First-principles data

formula; space group; method; remark; result; expt.
Ba₄SbAsO; I4mm, no. 107; the RPA on formation and cohesion (on r²SCAN's orbitals); from grey As; energy of formation from the elements within the RPA -1.76 eV per atom; -
PbMgO₃; R3c, no. 161; the RPA on formation and cohesion (on r²SCAN's orbitals); -; "energy of formation from the elements within the RPA -1.81 eV per atom; atomisation energy per atom within the random phase approximation (RPA) 4.16 eV per atom"; -
tetragonal CsN3; I4/mcm; the RPA on formation and cohesion (on r²SCAN's orbitals); -; energy of formation from the elements within the RPA -0.03 eV per atom; formation enthalpy = -4.7 kcal/mol (298 K)
C15 ScIr₂; Fd-3m, no. 227; the RPA on formation and cohesion (on r²SCAN's orbitals); -; "energy of formation from the elements within the RPA -0.72 eV per atom; atomisation energy per atom within the random phase approximation (RPA) 6.87 eV per atom"; formation enthalpy = -198.9 kJ/mol (powder, direct synthesis calorimetry)
CaNi₄In₆; I-42m, no. 121; the RPA on formation and cohesion (on r²SCAN's orbitals); from fcc In; energy of formation from the elements within the RPA -0.27 eV per atom; -
ScAlO₃ perovskite; Pnma, no. 62; the RPA on formation and cohesion (on r²SCAN's orbitals); -; "energy of formation from the elements within the RPA -3.62 eV per atom; atomisation energy per atom within the random phase approximation (RPA) 6.53 eV per atom"; -